First-principles data

Within r²SCAN+rVV10, cubic Cd6SiTe8 [F-43m, no. 216] is found to have a net spin moment of 0.00 Bohr magnetons per atom.
trigonal Tl2PbS2 [P-3m1, no. 164] was studied in the study of doping limits (r²SCAN+rVV10, against HSE06's band edges), where its n-type Fermi-level limit below E_C equals -0.242 eV and its Fermi-level limit for hole doping, measured upward from the top of the valence band equals -0.80 eV.
monoclinic Y5Pd2 [C2/c, no. 15] was studied in r2SCAN (remark: the magnetic order is undecided), where its net spin moment equals 0.05 Bohr magnetons per atom.
Within PBEsol, CaLu2O4 [Pnma] is found to have an E_f of -3.42 eV per atom.
tetragonal Cd8Zn23CrTe32 [P-42m, no. 111] was studied in HSE06, where its theoretical E_g equals 1.21 eV.
rhombohedral ordered Cd0.8Zn0.2Te [R3m, no. 160] was studied in the study of doping limits (r²SCAN, against HSE06's band edges), where its n-type Fermi-level limit below E_C equals -0.24 eV and its Fermi-level limit for hole doping, measured upward from the top of the valence band equals -0.27 eV.
RbPdCd3 [Imma] was studied in r2SCAN, where its crystal density equals 6.09 g/cm³, its E_compound − E_competing phases equals 33 meV atom⁻¹, its E_coh per atom equals 1.81 eV per atom and its DOS(E_F) equals 0.42 per eV per atom.
tetragonal ordered ZnTe0.2S0.8 [I-4m2, no. 119] was studied in r²SCAN+rVV10, where its crystal density equals 4.62 g/cm³, its E_compound − E_competing phases equals 40 meV atom⁻¹ and its E_coh per atom equals 3.17 eV per atom.
The (0001) surface of Pd7B3 [P63mc] was studied in RPBE, where its surface energy equals 1.20 J m-2.
hexagonal CdTi3N2 [P6_3/mmc, no. 194] (face: (0 0 1)) was studied in r2SCAN, where its proportion of the equilibrium crystal habit covered by {001} faces equals 28 %.
Within r²SCAN+rVV10, α-Cd3P2 is found to have a net spin moment of 0.00 Bohr magnetons per atom.
Within r2SCAN, the (001) surface of TiV2N [P4/nmm] (remark: on (001), with the saddle 0.18 eV below the gas) is found to have a kinetic barrier to dissociative adsorption of H2O gas with the r2SCAN meta-GGA of 0.00 eV.
Within r2SCAN, triclinic Sn7Ge16RuO48 [P1, no. 1] is found to have a crystal density of 5.01 g/cm³, an E_compound − E_competing phases of 90 meV atom⁻¹ and an E_coh per atom of 4.88 eV per atom.
Within r²SCAN+rVV10, monoclinic HfTaSe4 [C2/m, no. 12] is found to have a crystal density of 7.94 g/cm³, an E_compound − E_competing phases of 43 meV atom⁻¹, an E_coh per atom of 5.49 eV per atom and a DOS(E_F) of 0.34 per eV per atom.
Within G₀W₀@r²SCAN (with r²SCAN's spin-orbit coupling added), orthorhombic AgZnInTe3 [C222_1, no. 20] is found to have a theoretical smallest direct gap from G0W0 with spin-orbit coupling of 1.16 eV and a theoretical minimum direct gap minus fundamental gap from G0W0 with spin-orbit coupling of 0.00 eV.
tetragonal ordered InSb0.5As0.5 [P-4m2, no. 115] was studied in HSE06, where its theoretical direct gap E_g^dir equals 0.14 eV and its theoretical SOC-corrected band gap equals 0.00 eV. As measured, InSb0.5As0.5 (alloy, zinc blende, F-43m) has a band gap of 0.11 eV (film, 5 K, magneto-infrared transmission).
Cl in an interstitial position in cubic ordered Mg0.25Hg0.75Te [P-43m, no. 215] was studied in r²SCAN+rVV10, where its binding energy of a single interstitial Cl atom equals -0.02 eV, its relaxation volume of one Cl interstitial equals 15.1 Å3 and its change in total cell magnetisation on addition of one chlorine atom equals 1 μB.
Within r2SCAN, the (100) facet of spinel Lu2CdS4 is found to have a surface energy of 0.72 J m-2.
Within r2SCAN, a neutral vacant O site in orthorhombic Y2IrO6 [P2_12_12_1, no. 19] is found to have a vacancy-induced change in total magnetic moment of 0.11 μB.
Within r2SCAN, orthorhombic LaAl [Cmcm, no. 63] is found to have a majority-minus-minority spin polarisation of the current of 0.00 %, a minimum directional plasma frequency of 1.92 eV, an ω_p (maximum over directions) of 2.99 eV, a resistivity × mean free path (ρλ) of 35.6 10⁻¹⁶ Ω m², a (ρλ)_min (best transport axis) of 26.0 10⁻¹⁶ Ω m² and a worst-axis ρλ product of 55.2 10⁻¹⁶ Ω m².
The (20-21) facet of hexagonal Sc2AsSe [P6_3/mmc, no. 194] was studied in PBEsol, where its surface energy equals 1.04 J m-2.
Within HSEsol, Pb7Ga16SnTe16Se16 [C2] is found to have a crystal density of 6.18 g/cm³ and an E_compound − E_competing phases of 30 meV atom⁻¹.
orthorhombic InGa2N3 [Cmc2_1, no. 36] was studied in HSE06 with spin-orbit coupling where it matters, at 300 K, where its m*_DOS,h (HSE06) equals 2.06 m_0.
orthorhombic RhSn2 [Cmce, no. 64] was studied in r²SCAN+rVV10, where its incompressibility equals 122 GPa.